Calculated properties

tetragonal AlMg2Ti (#123) by GGA-PBEsol => bulk modulus 73 GPa
monoclinic CsI2KO12Ti2 (#5) by HSE => lattice constant a 13.89 Å, lattice constant b 8.948 Å, lattice constant c 5.163 Å, density 3.969 g/cm³, mean distance to the nearest neighbour 1.996 Å, β of the conventional cell 111.5 °
tetragonal MoRu5Si4 (#123) by SevenNet-0 (machine-learned potential) => lowest optical phonon at the zone centre (negative if imaginary) 46.70 cm⁻¹
NbVS2Se2 (P-3m1) by rVV10 (remark: doubtful) => magnetocrystalline anisotropy (positive for an easy axis) -0.043 meV/atom
tetragonal Ir2MgO6 (#136) by LAK (remark: doubtful: it includes the strain energy of another functional's geometry) => formation energy -1.44 eV/atom
YAu4Ag2 (I4/mmm), -2% biaxial strain in the (001) plane by PET-MAD-S 1.6 (machine-learned potential) => energy relative to the unstrained cell 9.040 meV/atom, mean in-plane stress, positive in tension -3.836 GPa
cubic AlCo (#198) by GGA-PBEsol => volume 11.7 Å³/atom
trigonal Hf2STe3 (#164) by sX-LDA => computed band gap 0.00 eV
orthorhombic Al2MoTi3 (#65) by LDA => density of states within about 0.2 eV of the Fermi level 0.474 states/eV per atom
orthorhombic Al3Rh5 (#65) by TM => density of states within about 0.2 eV of the Fermi level 0.567 states/eV per atom
trigonal Pb2SeTe (#156) by RPA@r²SCAN => formation energy -0.32 eV/atom
cubic BaO6RuSrTi (#216), +4.5% strain along [111], no Poisson relaxation by PBEsol+DMFT => largest lasting moment of a d shell in the paramagnet 1.610 μB, largest instantaneous moment of a d shell 2.024 μB
orthorhombic Cu2MgO4Zn (#25) by MGGAC => density of states within about 0.2 eV of the Fermi level 0.277 states/eV per atom
trigonal F6InTl (#147) by LDA (remark: doubtful: it includes the strain energy of another functional's geometry) => formation energy -2.32 eV/atom
triclinic C4H4TlI3N2 (#2) by rVV10 (remark: doubtful) => mean electron effective mass 1.51 m_e
tetragonal Ge2HgMgP4 (#82) by HSE => formation energy -0.20 eV/atom
monoclinic C16H10ZnN4S4 (#5), under biaxial strain of +1% in the (010) plane by rVV10 => volume 12.0 Å³/atom
tetragonal Ba2F2NiO2 (#139) by PBEsol+DMFT => computed band gap 1.81 eV
hexagonal Pd2Sn3 (#194), under biaxial strain of -4.5% in the (10-10) plane by r²SCAN+D3(BJ) => density of states within about 0.2 eV of the Fermi level 0.286 states/eV per atom, energy relative to the unstrained cell 34.91 meV/atom, mean in-plane stress, positive in tension -5.937 GPa
infinite-layer YNiO2 (P4/mmm) by HSE => density of states within about 0.2 eV of the Fermi level 0.084 states/eV per atom, spin polarisation near the Fermi level 60.82 %
rhombohedral S3Sb2 (#167) by LDA (remark: doubtful: it includes the strain energy of another functional's geometry) => formation energy -0.24 eV/atom; vs experiment: S3Sb2 (phase not stated): formation enthalpy = -33.9 kcal/mol (lilac form; from rhombic S)
RbYIn2I6 (R3) by SevenNet-l3i5 (machine-learned potential) (remark: doubtful: it relaxed to a cell whose proportions differ from the given one's by over 8%) => volume 55.5 Å³/atom
tetragonal FeHfPd6 (#123) by GGA-PBEsol => density of states within about 0.2 eV of the Fermi level 0.522 states/eV per atom, spin polarisation near the Fermi level -20.30 %, largest spin moment on one atom 3.353 μB, magnetocrystalline anisotropy (positive for an easy axis) 0.021 meV/atom, magnetocrystalline anisotropy per volume (positive for an easy axis) 0.233 MJ/m³, orbital moment of the most magnetic element 0.081 μB
tetragonal HfRh (#123), cell parameters taken from TaRh by HSE => density of states within about 0.2 eV of the Fermi level 0.577 states/eV per atom, mean Fermi velocity 8.253 10⁵ m/s
Fe6Al2PN (C2/m) by HSE => net magnetic moment 1.75 μB/atom
orthorhombic CoCuRh4Ru2 (#21) by GGA-PBEsol => lowest optical phonon at the zone centre (negative if imaginary) 115.5 cm⁻¹
double perovskite Ca3O6W, external pressure of 1.5 GPa by HSE => computed band gap 4.74 eV; vs experiment: Ca3O6W (P21/c) at ambient pressure: band gap = 3.6 eV (powder, diffuse reflectance)
monoclinic C2H6Cd (#14), +6.75% [010]/[100] shear strain by HSE06+D3 => mean distance to the nearest neighbour 1.207 Å, shortest distance from Cd to its first shell of neighbours 2.125 Å, longest distance from Cd to its first shell of neighbours 2.137 Å
monoclinic Co6Hf4InMg3 (#6) by GGA-PBEsol => formation energy -0.09 eV/atom
MoPt2 (Immm), -2% biaxial strain in the (010) plane by GGA-PBEsol => volume 14.6 Å³/atom; vs experiment: unstrained MoPt2 (Immm): volume = 14.77 Å³/atom (diffraction)
tetragonal LaPb2PtSi (#107), -1.2% [110] uniaxial strain by HSE => density of states within about 0.2 eV of the Fermi level 0.258 states/eV per atom
tetragonal Ir3V (#139) by HSE => volume 13.6 Å³/atom; vs experiment: Ir3V (Pm-3m): volume = 13.83 Å³/atom (diffraction)